| crystal | symmetry | case | theory | remark | result | experiment |
|---|---|---|---|---|---|---|
| Li₂CrOBr₅ | Cm | - | r2SCAN+rVV10 | - | largest spin moment on one atom 1.196 μB | - |
| CaInAlCl₆ | P312 | - | PET-MAD-S 1.6 (machine-learned potential) | - | volume 29.2 Å³ per atom | - |
| ZnAl₂B₆ | P6/mmm | - | PET-OMat-S (machine-learned potential) | - | lowest optical phonon at the zone centre (negative if imaginary) 156.6 cm⁻¹ | - |
| ordered Mg₀.₅Cd₀.₅Te | Pmn2₁ | - | HISS | - | calculated band gap 2.66 eV | - |
| Ag₃VO₄ | Imm2 | - | SG4 | - | density of states within about 0.2 eV of the Fermi level 0.307 states/eV per atom | - |
| chalcopyrite CuGaTe₂ | - | under uniaxial strain of +1% in the [100] direction | PBEsol | - | energy relative to the unstrained cell 0.396 meV/atom; uniaxial stress, positive in tension 0.479 GPa | - |
| NaHS | Cmcm | - | HSE06 | - | density 1.809 g/cm³; mean distance to the nearest neighbour 1.851 Å; lattice constant a 4.217 Å; lattice constant b 6.502 Å; lattice constant c 7.506 Å; mean distance from the Na site to its 12 nearest neighbours 3.002 Å | NaHS (rhombohedral, R-3m): density = 1.79 g/cm³ |
| CuF₃ | R3̄c | +2.4% isotropic strain within the (101̄0) plane | HSE06 | doubtful | energy relative to the unstrained cell -141.7 meV/atom; mean in-plane stress, positive in tension -0.671 GPa | - |
| RbAgBr2 | R-3m | on the lattice of RbKBr2 | LDA | - | lowest optical phonon at the zone centre (negative if imaginary) -29.45 cm⁻¹; mean electronic relative permittivity 3.665; long-wavelength refractive index (mean over directions) 1.915; birefringence (extraordinary less ordinary index) -0.135 | - |
| Zn₂Ga₃AlO₈ | R3̄m | - | PBEsol | without LO-TO splitting | highest zone-center phonon frequency 697 cm⁻¹ | - |
| In5As4Sb | I-4 | - | PBEsol | - | lowest optical phonon at the zone centre (negative if imaginary) 52.30 cm⁻¹ | - |
| ordered Sc₀.₅In₀.₅N | R3m | under uniaxial strain of -0.75% in the [0001] direction | HSE06 | - | calculated band gap 2.24 eV | - |
| CdPbSe2 | P4/mmm | - | RPA@r2SCAN | - | formation energy -0.56 eV per atom | - |
| ZnSnSeO₆ | P312 | fixed CdSnSeO₆ cell | DD-RSH-CAM | - | calculated band gap 3.88 eV | - |
| La₂RhPd | P4/mmm | - | PBEsol | - | bulk modulus 86 GPa | - |
| K₂YInO₄ | P2/m | - | r2SCAN | - | lowest optical phonon at the zone centre (negative if imaginary) 107.2 cm⁻¹; mean electronic relative permittivity 3.495; long-wavelength refractive index (mean over directions) 1.870 | - |
| Ag₂Sb₂Se₃S₃ | Cm | - | mBEEF | - | volume 24.2 Å³ per atom | - |
| Hf₃TiC₂N₂ | P6̄m2 | - | LDA | - | density of states within about 0.2 eV of the Fermi level 0.308 states/eV per atom | - |
| HfTiCSb | P-6m2 | - | PBEsol | without LO-TO splitting | highest zone-center phonon frequency 587 cm⁻¹ | - |
| Ca₂MgO₃ | Immm | - | r2SCAN | - | calculated smallest direct gap 5.043 eV | - |
| TiSnS4 | I-4 | - | LDA | - | volume 23.4 Å³ per atom | - |
| AgAl5 | Pmmm | - | optPBE-vdW | - | volume 17.0 Å³ per atom | - |
| Ga₅Al₃Sb₄As₄ | Amm2 | +3% axial strain along [100] at fixed cross-section | mBEEF | - | calculated band gap 0.41 eV | - |
| Ga₇N₂P₂As₃ | R3m | -0.75% isotropic strain within the (0001) plane | HSE06 | - | calculated band gap 0.00 eV | - |
| Ag₂CuSn | P4/mmm | - | PET-OMat-S (machine-learned potential) | without LO-TO splitting | highest zone-center phonon frequency 151 cm⁻¹ | - |
| CoPdAs | F4̄3m | fixed RuPdAs cell | PBEsol | - | lowest optical phonon at the zone centre (negative if imaginary) 169.5 cm⁻¹ | - |
| wurtzite CdTe | P6₃mc | - | PBEsol | - | volume 34.2 Å³ per atom | CdTe (F-43m): volume = 34.01 Å³/atom (diffraction) |
| cubic Sr₂IrNiO₆ | - | - | MACE-MPA-0 (machine-learned potential) | - | volume 12.7 Å³ per atom | - |
| SrCa₃Sb₄N₄ | Cm | - | r2SCAN | - | mean distance from Ca to its 4 nearest neighbours 2.466 Å; mean distance from Sr to its 4 nearest neighbours 2.573 Å | - |
| TaTiSi₂As₂ | P4mm | - | optB88-vdW | - | density of states within about 0.2 eV of the Fermi level 0.289 states/eV per atom | - |
| Rb₂HfCl₄Br₂ | I4/mmm | - | AM05 | doubtful: it includes the strain energy of another functional's geometry | formation energy -1.85 eV per atom | - |
| KAg₂ | Imma | fixed KIn₂ cell | HSE06 | - | calculated band gap 0.00 eV | - |